Computed values

YPt2Si2 (yttrium platinum silicide) in P4/nmm, #129, (1 0 0)-oriented surface, 6.3 Å thick film; DFT (PBEsol) (remark: doubtful: it includes the strain energy of another functional's geometry); surface energy per unit area: 1.6 J/m2
intermetallic ThRu2 in I4_1/amd, #141, neutral Ru antisite on the Th site, +1% biaxial (001) strain, 24-atom supercell, Th-rich conditions; PET-OMat-S (machine-learned potential); formation enthalpy: 2.7 eV
Pb2CdHg3Se2Te4 in Cm, #8; PBE0; calculated band gap: 1.9 eV
CdAuP3 (cadmium gold phosphide) in C2/m, #12; DFT (PBEsol); mean interatomic distance between gold and its 2 nearest neighbouring atoms: 2.347 angstrom; mean interatomic distance between cadmium and its 2 nearest neighbouring atoms: 2.641 angstrom
Cs2Rb2Cl3Br in Pmm2, #25, substitutional Te on the Cl site (next to 4 Br, 2 Cl, 4 Cs and 4 Rb), 8.33% Te-doped, +0.8% (100) epitaxial strain ({110} in tetragonal indexing); HSE06@PBE; calculated largest energy gap near the Fermi level: 2.880 eV; calculated ε(lowest unoccupied) − ε(highest occupied): 1.079 eV; M_tot per cell: 1 μB; largest local spin magnetic moment μ_spin: 0.332 μB
Sb2Te3, neutral Te-on-Sb antisite in a sheet, 35-atom cell; DFT (PBE); WF: 4.2 eV
SiC in Iba2, #45; r2SCAN meta-GGA; V/N: 10 Å³/atom; vs lab value: SiC (R3m): volume = 10.33 Å³/atom (diffraction)
TaNbN2 (tantalum niobium nitride) in P-3m1, #164, (10-10)-oriented surface, 5.1 Å thick film; DFT (PBE); mean nearest-neighbour (NN) spacing: 2.117 angstrom; film thickness t from the outermost nuclear positions: 3.813 angstrom; minimum distance between any two atoms: 2.065 angstrom
BN in Fmm2, neutral N vacancy, 24-atom cell; rSCAN; M_tot per cell: 0.978 μB; largest local spin magnetic moment μ_spin: 0.045 μB
YIn3N4 (yttrium indium nitride) in Pm-3m, #221, neutral missing Y atom, 32-atom supercell; DFT-LDA; average nearest-neighbor outward relaxation at the defect site: 0.060 angstrom; max. displacement of host atoms: 0.065 angstrom
TiSnS2Se2 in C2/m, #12; PBE+D3(BJ); N(E) within ~0.2 eV of E_F: 0.281 states/eV per atom
TiRuO4 in Cmmm; DFT (PBEsol); N(E) within ~0.2 eV of E_F: 0.692 states/eV per atom